| Formula | Symmetry | System | Method | Remark | Result | observed |
|---|---|---|---|---|---|---|
| Zn2ZrGe2 | #63 | (001) surface, d_slab = 7.6 Å | r2SCAN meta-GGA | - | average nearest-neighbor distance 2.602 angstrom; separation of the film's two opposite outermost atomic planes 6.238 angstrom; shortest interatomic distance 2.492 angstrom | - |
| In2GaP3 | #4 | neutral P interstitial (P(i)), 24-atom supercell, referenced to the pure elements | PBEsol+D3(BJ) | doubtful: it includes the strain energy of another functional's geometry | energy of formation 2.81 eV | - |
| cesium tribromide | #62 | (001) surface, d_slab = 14.3 Å | HSE06 hybrid DFT | - | theoretical band gap 3.55 eV | - |
| Mo5S7SeTe2 | Cm | sheet, 1 layer | r²SCAN+D3(BJ) | - | cleavage energy E_cl 0.44 J m⁻² | - |
| Co5B2Si | #69 | neutral vacant B site (Va(B)), 32-atom supercell, referenced to the pure elements | HSE06 hybrid DFT | doubtful: it includes the strain energy of another functional's geometry | energy of formation 0.77 eV | - |
| Cs2CuBrCl6 | #139 | (100) surface, d_slab = 11.2 Å | DFT (PBEsol) | - | EA 6.03 eV | - |
| MgScRhIn3 | #51 | La dopant on a Sc site (La(Sc)), 1/4 substitution | HSE06 hybrid DFT | - | substitution energy E_sub -0.72 eV | - |
| SrLaPd2As2 | #164 | Na dopant on a Sr site (Na(Sr)), 1/4 substitution | TM | doubtful | D(E) averaged from about 0.4 eV below to about 0.4 eV above E_F 0.359 states/eV per atom | - |
| Ba2SrZn | #99 | (110) surface, d_slab = 5.7 Å | DFT (PBEsol) | - | workfunction 2.50 eV | - |
| YPtSn | P-62m | (10-10) surface, 6.4 Å film | DFT (PBEsol) | - | surface formation energy 1.45 J m⁻² | - |
| Sn5Te6 | #12 | (110) surface, d_slab = 6.2 Å | r²SCAN+D3(BJ)-ATM | - | theoretical band gap 0.00 eV | - |
| Y3Au2Ge4 | #12 | (110) surface, d_slab = 8.0 Å | r2SCAN meta-GGA | - | average nearest-neighbor distance 2.625 angstrom; separation of the film's two opposite outermost atomic planes 6.495 angstrom; shortest interatomic distance 2.470 angstrom | - |
| SrCa4Au2 | #11 | (100) surface, d_slab = 7.6 Å | HSE06 hybrid DFT | - | D(E) averaged from about 0.2 eV below to about 0.2 eV above E_F 0.574 states/eV per atom | - |
| KCuHfS3 | Cmcm | Ti substituting for Hf, 1 in 6 | AM05 | - | theoretical largest spacing between adjacent energy levels near the Fermi level 0.304 eV; theoretical ε(lowest unoccupied) − ε(highest occupied) 0.304 eV | undoped KCuHfS3 (Cmcm): band gap 1.7 eV (powder, diffuse reflectance) |
| Hf5AlSn2 | #15 | neutral vacant Al site (Va(Al)), 32-atom supercell, referenced to the pure elements | HSE06 hybrid DFT | doubtful: it includes the strain energy of another functional's geometry | energy of formation 3.92 eV | - |
| ZrVCo | #74 | - | MS2 | - | D(E) averaged from about 0.4 eV below to about 0.4 eV above E_F 1.007 states/eV per atom | - |